Calculated properties

LiAg2 (space group P2/m) (+1% uniaxial strain along [010]) was studied in LDA, where its volume equals 15 Å³ per atom.

Within PBEsol, LaTaN2O (space group Fmmm) (+1% uniaxial strain along [010]) is found to have a volume of 13 Å³ per atom.

Within rev-vdW-DF2, SnBi4Te7 (space group P-3m1) is found to have a computed smallest direct gap of 0.306 eV.

ordered Mg0.5Zn0.5O (space group Cm) (Cm order) was studied in HSE06 (remark: doubtful: it includes the strain energy of another functional's geometry), where its energy relative to the Pm order equals -2.726 meV/atom.

Within vdW-DF-C09, AlBN2 (space group Pmm2) (at 3 GPa) is found to have a computed band gap of 2.8 eV.

Within PBE+D3(BJ), SnMgS2 (space group P4mm) (at 3 GPa) is found to have a volume of 21 Å³ per atom.

IrNiGeSi (space group Pmc21) (+3.6% uniaxial strain along [001], other dimensions held) was studied in r²SCAN (remark: doubtful), where its energy relative to the unstrained cell equals 18.17 meV/atom.

Within PBE, CoNiCu (space group P3m1) (+1.5% biaxial strain in the (10-10) plane) is found to have a net moment of 0.7 μB per atom.

MgHf2Nb (space group Pmm2) was studied in PET-OMAD-S (machine-learned potential), where its shear modulus (Hill average) equals 37.40 GPa, its Young's modulus (Hill average) equals 98.97 GPa, its Poisson's ratio (Hill average) equals 0.323, its longitudinal speed of sound in a polycrystal equals 3.832 km/s, its transverse speed of sound in a polycrystal equals 1.959 km/s and its elastic Debye temperature equals 239.9 K.

Within Tersoff (force field), ordered Ge0.25Si0.75 (space group C2/m) (at 4 GPa) is found to have a lowest optical phonon at the zone centre (negative if imaginary) of 141.7 cm⁻¹.

Within PET-OMat-S (machine-learned potential), W2MoO9 (space group P-3m1) (+2.4% biaxial strain in the (11-20) plane) is found to have a volume of 15 Å³ per atom.

cotunnite-type SrH2 (-3.6% biaxial strain in the (001) plane, other dimensions held) was studied in PBE, where its hole mass (harmonic mean over directions) equals 2.341 m_e, its energy relative to the unstrained cell equals 12.02 meV/atom and its mean in-plane stress, positive in tension equals -3.665 GPa.

fluorite-type CoSi2 (space group Fm-3m) (-2% biaxial strain in the (001) plane) was studied in PBEsol, where its density of states within about 0.2 eV of the Fermi level equals 0.338 states/eV per atom, its mean Fermi velocity equals 7.460 10⁵ m/s, its energy relative to the unstrained cell equals 7.283 meV/atom and its mean in-plane stress, positive in tension equals -4.626 GPa.

Al2NP (space group P3m1) (+1% biaxial strain in the (0001) plane, other dimensions held) was studied in SevenNet-l3i5 (machine-learned potential) (remark: without LO-TO splitting), where its top optical phonon equals 609 cm⁻¹.

Zr2Si3C5 (space group R3m) was studied in PBE, where its energy of formation equals -0.1 eV per atom.

Within PBEsol, K2TaNbO6 (space group P4/mmm) is found to have an energy relative to the Pm structure of 1.60 meV/atom.

Te (space group Pm-3m) was studied in revTPSS, where its volume equals 32 Å³ per atom. In experiments on Te (P3121), the volume is 33.99 Å³/atom (diffraction).

Within r²SCAN, HfSnSe4 (space group P4/mmm) (at 2 GPa) is found to have a volume of 24 Å³ per atom.

TaMoW2 (space group F-43m) was studied in rev-vdW-DF2 (remark: without LO-TO splitting), where its top optical phonon equals 228 cm⁻¹.

Within LAK, TiWAl (space group Fmm2) (-2.4% uniaxial strain along [010]) is found to have a computed band gap of 0.0 eV.

BaSrTi2O6 (space group Cm) (-2% biaxial strain in the (001) plane) was studied in rigid-ion Morse (force field) (remark: doubtful), where its lowest optical phonon at the zone centre (negative if imaginary) equals 121.2 cm⁻¹.

Within PBEsol+SOC, a 2D slab of BaBi2Te4 is found to have a mean electron mass of 0.16 electron masses.

TiSi (space group Cmmm) (+1.6% uniaxial strain along [001]) was studied in LDA, where its volume equals 14 Å³ per atom.

AuInTe2 (space group P-6m2) (at 2 GPa) was studied in LDA (remark: doubtful), where its longest distance from Au to its first shell of neighbours equals 2.938 Å.

SnSSe (space group Cc) (-1.6% uniaxial strain along [010]) was studied in PBEsol, where its mean electron mass equals 0.21 electron masses.

Ti3VO8 (space group P-4m2) (at 5 GPa) was studied in PBE, where its density of states within about 0.4 eV of the Fermi level equals 0.231 states/eV per atom, its spin polarisation near the Fermi level equals 89.57 % and its largest spin moment on one atom equals 0.776 μB.

Within PBE, a 2D slab of ordered W0.5Mo0.5Se2 (+2.25% uniaxial strain along a shortest lattice vector, other dimensions held) is found to have an ionization potential of 5.3 eV.

Within LDA, RbGaH4 (space group I-4m2) is found to have a mean electron mass of 0.35 electron masses.

Within PBEsol, Ga2AlBP4 (space group Pm) is found to have a computed band gap of 0.6 eV.

Within LDA, hcp Ni (space group P63/mmc) (+1.6% uniaxial strain along [1-100]) is found to have a net moment of 0.6 μB per atom. In experiments on unstrained Ni (fcc, Fm-3m), the saturation moment per atom is 0.6 μB.

Within MS2, CrFeHgZn (space group P4mm) (at 2 GPa) (remark: not the ground state) is found to have a density of states within about 0.2 eV of the Fermi level of 0.568 states/eV per atom, a mean Fermi velocity of 3.314 10⁵ m/s, a spin polarisation near the Fermi level of -48.45 % and a largest spin moment on one atom of 3.241 μB.

CaSc2ZrO6 (space group P21/c) was studied in PBEsol, where its hole mass (harmonic mean over directions) equals 1.143 m_e.